DFT results

rutile-type CaBr2 [P42/mnm]
functional: MACE-MPA-0 (machine-learned potential)
volume: 34.7 A^3/atom
lab value: CaBr2 (Pnnm): volume = 32.74 Å³/atom (diffraction)

TiNbGe4 [F222], at 5 GPa
functional: SCAN
volume: 15.4 A^3/atom

AlTaCSi [R3m]
functional: GGA-PBEsol
volume: 13.0 A^3/atom

NiAs-type NiBi [P6<sub>3</sub>/mmc], uniaxial [0001] strain of -2%
functional: PET-OMAD-S (machine-learned potential)
volume: 18.8 A^3/atom